## LuCsCl4 (R-3m)
SevenNet-l3i5 (machine-learned potential) results
bulk modulus: 22 GPa

## In6TeSe3S2, two-dimensional crystal
r²SCAN results
remark: doubtful
ionization potential: 6.3 eV

## GaTbAs (P-6m2)
MACE-MPA-0 (machine-learned potential) results
remark: without LO-TO splitting
highest zone-center phonon: 200 cm-1

## Sn2Hg2Ca3Sr (P-4m2), +3% [001] uniaxial strain
PBE results
remark: doubtful
energy relative to the unstrained cell: 5.067 meV/atom

## SnVS3Se (P3m1)
PBE results
remark: doubtful: it includes the strain energy of another functional's geometry
formation energy: -0.5 eV/atom

## ordered Cd0.5Hg0.5Te (R3m), uniaxial [0001] strain of +4.5%, laterally clamped
PBEsol results
energy relative to the unstrained cell: 13.84 meV/atom
uniaxial stress, positive in tension: 2.906 GPa

## ordered Ba0.5Sr0.5O (R-3m), -2.4% biaxial strain parallel to (11-20)
AM05 results
energy relative to the unstrained cell: 11.24 meV/atom
mean in-plane stress, positive in tension: -4.050 GPa

## 1T-HfS2 (P-3m1)
PBE+D3(BJ) results
remark: without LO-TO splitting
highest zone-center phonon: 333 cm-1
lab value: highest zone-centre phonon = 337.4 cm⁻¹ (1T, single crystal, 300 K, Raman scattering)

## Nb2CaSrO6 (P4/mmm)
PBE results
density of states within about 0.2 eV of the Fermi level: 0.236 states/eV per atom

## HgMg3S2Se2 (Pmm2)
PBE results
formation energy: -1.0 eV/atom

## Cs3RbPt2Cl12 (P-4m2)
PET-MAD-S 1.6 (machine-learned potential) results
volume: 30 Å³/atom

## Zn3PbSeSTe2 (Cm)
PET-OMat-S (machine-learned potential) results
formation energy: -0.5 eV/atom